Simulation summary

rhombohedral O3PbTe (R3m, No. 160) was studied in HSE06, where its volume equals 20.6 Å3/atom. Experimentally, O3PbTe (C2/c) has a volume of 17.79 Å³/atom (diffraction). Within r2SCAN+D4, orthorhombic AgBiSe2 (Fdd2, No. 43) is found to have a total magnetic moment per atom of 0.00 μB/atom.